Simulation summary

According to r2SCANh, Li2GeO3 in Cmc21 has a volume of 10.5 Å³ per atom. Experimentally, Li2GeO3 (Cmc21) has a volume of 10.66 Å³/atom (diffraction).
According to RPBE, La3Ni in Pnma has an energy of formation of -0.19 eV per atom. In the lab, La3Ni (Pnma) shows a formation enthalpy of -52.1 kJ/mol.
At the DD-RSH-CAM with spin-orbit coupling level, orthorhombic lanthanum indate (single point on the r2SCAN geometry) shows a calculated least direct gap of 5.27 eV.
According to GGA-PBE, B2 PdSc has a volume of 18.2 Å³ per atom. When it is measured, the volume is 17.69 Å³/atom (diffraction).
At the BLYP level, delta-titanium hydride in #225 shows a volume of 7.5 Å³ per atom. Experimentally, it has a volume of 7.42 Å³/atom (diffraction).
At the r2SCAN+D3 level, Pb₂V₃O₁₈Se₅ in #62 shows a volume of 14.4 Å³ per atom. As measured, Pb2V3O18Se5 (Pnma) has a volume of 14.74 Å³/atom (293 K, diffraction).
At the MS2 level, inverse Heusler GaCoFe₂ shows a spin moment of Fe of 2.52 μB and a spin moment of Co of 1.23 μB.
At the rVV10 level, cubic nickel oxide shows an energy of formation of -0.83 eV per atom. Experimentally, NiO (Fm-3m) has a formation enthalpy of -239.7 kJ/mol (rocksalt, 298 K).
According to r2SCANh, intermetallic LuCo₃ in #166 has a volume of 14.4 Å³ per atom.
According to HSE06+D3, B32 InLi has an elastic constant C33 of 62.9 GPa, an elastic constant C44 of 49.0 GPa and an elastic constant C66 of 49.0 GPa. When it is measured, the C44 is 26.66 GPa (single crystal, 293 K, ultrasonic).
According to GGA-PBEsol, α-silver gallium oxide in #166 has a lattice constant a of 2.985 Å and a lattice constant c of 18.521 Å. In experiments on AgGaO2 (R-3m), a = 2.989, c = 18.523 Å (3-layer polytype, powder XRD).
At the r2SCAN+U level, inverse spinel CuFe2O4 in Imma shows a lattice constant a of 5.825 Å, a lattice constant b of 5.767 Å and a lattice constant c of 8.846 Å.
According to B3LYP, Tl2O3 in Ia-3 has a calculated band gap of 0.42 eV. Measurements on it find a band gap of 1.4 eV (degenerate n-type).
At the vdW-DF2 level, stage-1 rubidium graphite shows a lattice constant a of 4.983 Å, a lattice constant b of 8.629 Å and a lattice constant c of 23.696 Å. Experimentally, it has a = 4.95, c = 22.78 Å (on the paper's own axes).
According to PBE0, haydeeite (Cu₃MgO₆H₆Cl₂) has a lattice constant a of 6.270 Å and a lattice constant c of 5.803 Å. When it is measured, a = 6.273, c = 5.747 Å (293 K, diffraction).
According to HSE06, corrected for spin-orbit coupling, Bi₂Ge₃O₉ in #176 has a calculated band gap of 4.53 eV.